DFT results

crystal & space group & case & method & remark & result & observed \\
\hline
orthorhombic CaAl$_{2}$Se$_{4}$ & Cccm & - & PBEsol & - & computed smallest direct gap 3.016 eV & - \\
orthorhombic Y$_{2}$AlN$_{3}$ & Immm & +1.6% (010) biaxial strain & r²SCAN & - & lowest optical phonon at the zone centre (negative if imaginary) -286.3 cm⁻¹; mean electronic relative permittivity 7.679; long-wavelength refractive index (mean over directions) 2.771 & - \\
hexagonal Sr$_{2}$AgGa$_{3}$ & P$\bar{6}$m2 & - & LDA & - & density of states within about 0.2 eV of the Fermi level 0.627 states/eV per atom & - \\
tetragonal Rb$_{2}$NaLiTe$_{2}$ & P$\bar{4}$m2 & - & r2SCAN-L & doubtful & hole mass (harmonic mean over directions) 1.023 m_e & - \\
rhombohedral ZnIn$_{2}$GeO$_{6}$ & R3 & - & r²SCAN & - & formation energy -1.77 eV/atom & - \\
rhombohedral Cu$_{2}$TiBr$_{6}$ & R$\bar{3}$ & - & r2SCAN+rVV10 & - & elastic constant C33 32.97 GPa; elastic constant C44 6.97 GPa; Poisson's ratio (Hill average) 0.293 & - \\
wurtzite-kesterite Ag$_{2}$ZnSnS$_{4}$ & - & +0.75% (001) biaxial strain & PBEsol & - & volume 22.4 Å³/atom & - \\
rhombohedral In$_{3}$AlP$_{4}$ & R3m & - & DD-r2SCANH+SOC & - & computed smallest direct gap 2.018 eV & In3AlP4 (alloy, P63mc): band gap = 2.05 eV (nanostructure, 300 K, cathodoluminescence) \\
orthorhombic W$_{2}$TiMoSe$_{8}$ & Pmm2 & shear strain of +2.25% between the [010] and [100] directions & r2SCAN+rVV10 & without LO-TO splitting & highest zone-center phonon frequency 333 cm-1 & - \\
NiWO4 & P2/c & +1% biaxial strain in the (001) plane & TASK & not the ground state & largest spin moment on one atom 1.718 μB & NiWO4 (P2/c): ordered moment = 2.25 μB (for Ni, by neutron diffraction, on a single crystal) \\
ZrSnS2Te2 & P3m1 & +0.75% uniaxial strain along [11-20] & rVV10 & - & lowest optical phonon at the zone centre (negative if imaginary) 21.03 cm⁻¹ & - \\
tetragonal Hf$_{4}$PtRh & P4/mmm & - & PBEsol & - & lowest optical phonon at the zone centre (negative if imaginary) 60.34 cm⁻¹; resistivity from phonons at 300 K (in the basal plane) 23.09 μΩ cm; resistivity from phonons at 300 K (along c) 28.77 μΩ cm; electron-phonon coupling constant λ 0.461; electrons' mean free path at 300 K 5.171 nm & - \\
tetragonal Al$_{2}$GeTe & I$\bar{4}$2d & - & r²SCAN & - & lowest optical phonon at the zone centre (negative if imaginary) 77.85 cm⁻¹; mean electronic relative permittivity 10.07; long-wavelength refractive index (mean over directions) 3.174 & - \\
tetragonal W$_{2}$Mn$_{3}$CoGa$_{2}$ & I4mm & - & r²SCAN & - & transverse speed of sound in a polycrystal 3.229 km/s; elastic Debye temperature 460.8 K & - \\
Heusler MnCo$_{2}$Ge & - & under uniaxial strain of +1.6% in the [111] direction, other dimensions fixed & PBEsol & - & net magnetic moment 1.25 μB/atom & unstrained MnCo2Ge (Fm-3m): saturation moment per atom = 1.232 μB \\
tetragonal MgIr$_{2}$Ga & P4/mmm & -0.75% (100) biaxial strain & SCAN+rVV10 & - & density of states within about 0.2 eV of the Fermi level 0.266 states/eV per atom; mean Fermi velocity 9.142 10⁵ m/s; energy relative to the unstrained cell 2.090 meV/atom; mean in-plane stress, positive in tension -3.486 GPa & - \\